{"compound": "GeAsSe", "system": "free-standing 2D crystal, uniaxial strain ε_yy = -1%, y in-plane and ⊥ shortest lattice vector", "method": "GGA-PBE", "remark": "without LO-TO splitting", "ω_max(Γ) [cm^-1]": 315}
{"compound": "hexagonal ordered W0.5Mo0.5Co3", "space_group": "P-6m2, hexagonal", "system": "under an applied pressure of 10 GPa", "method": "GGA-PBEsol", "atomic volume [Å³ per atom]": 11}
{"compound": "orthorhombic ordered Ta0.5Nb0.5P", "space_group": "Imm2, orthorhombic", "system": "(001) in-plane biaxial strain of +1%", "method": "PET-MAD-S 1.6 (machine-learned potential)", "strain energy E_s [meV/atom]": 3.087, "average of the two in-plane principal stresses (tension taken as positive) [GPa]": 3.093}
{"compound": "orthorhombic SnGeO2S2", "space_group": "Cmmm, orthorhombic", "method": "LDA", "remark": "doubtful", "mean density of states in a window of roughly ±0.2 eV centred on E_F [states/eV per atom]": 0.170}
{"compound": "trigonal In2CS", "space_group": "P3m1, trigonal", "system": "(0001) in-plane biaxial strain of -1%", "method": "MACE-MPA-0 (machine-learned potential)", "strain energy E_s [meV/atom]": 1.482, "average of the two in-plane principal stresses (tension taken as positive) [GPa]": -1.192}
{"compound": "layered perovskite Sr2MoO4", "system": "under an applied pressure of 3 GPa", "method": "SevenNet-l3i5 (machine-learned potential)", "atomic volume [Å³ per atom]": 15}
{"compound": "rock-salt LaTe", "space_group": "Fm-3m", "method": "GGA-PBE", "elastic stiffness constant C44 [GPa]": 9.34}
{"compound": "ZrS2", "system": "free-standing 2D crystal", "method": "GGA-PBEsol", "remark": "without LO-TO splitting", "ω_max(Γ) [cm^-1]": 342}
{"compound": "NiPtAl6", "space_group": "P-6m2", "method": "PET-OMat-S (machine-learned potential)", "formation energy [eV atom⁻¹]": -0.4}
{"compound": "HfSiGeO6", "space_group": "P2", "method": "GGA-PBE", "average Hf-site bond length (4 nearest neighbors) [Å]": 1.939}
{"compound": "rutile GeO2", "space_group": "P42/mnm, tetragonal", "system": "uniaxial [001] strain of +1.5%", "measured": "unstrained GeO2 (rutile, P42/mnm): band gap 4.68 eV (10 K, optical absorption)", "method": "GLLB-SC", "calculated smallest direct gap [eV]": 3.260}
{"compound": "monoclinic Ga2S3", "measured": "highest zone-centre phonon 407 cm⁻¹ (powder, Raman scattering)", "method": "GGA-PBE", "remark": "without LO-TO splitting", "ω_max(Γ) [cm^-1]": 384}
{"compound": "LaScTaNbO8", "space_group": "P2", "system": "on the lattice of LaLuTaNbO8", "method": "HSE", "calculated smallest direct gap [eV]": 5.082}
{"compound": "tetragonal LaInAs", "space_group": "I41md, tetragonal", "method": "PET-OMat-S (machine-learned potential)", "G_VRH [GPa]": 20.91, "isotropic Young's modulus in the Voigt–Reuss–Hill (VRH) scheme [GPa]": 54.07, "elastic stiffness constant C11 [GPa]": 80.87, "elastic stiffness constant C12 [GPa]": 26.45, "elastic stiffness constant C13 [GPa]": 33.16, "elastic stiffness constant C33 [GPa]": 50.87}
{"compound": "tetragonal TiWO5", "space_group": "I4mm, tetragonal", "method": "PET-OMAD-S (machine-learned potential)", "remark": "without LO-TO splitting", "ω_max(Γ) [cm^-1]": 1010}
{"compound": "tetragonal TiTa4Ru5", "space_group": "P4/mmm, tetragonal", "method": "AM05", "mean density of states in a window of roughly ±0.2 eV centred on E_F [states/eV per atom]": 0.897}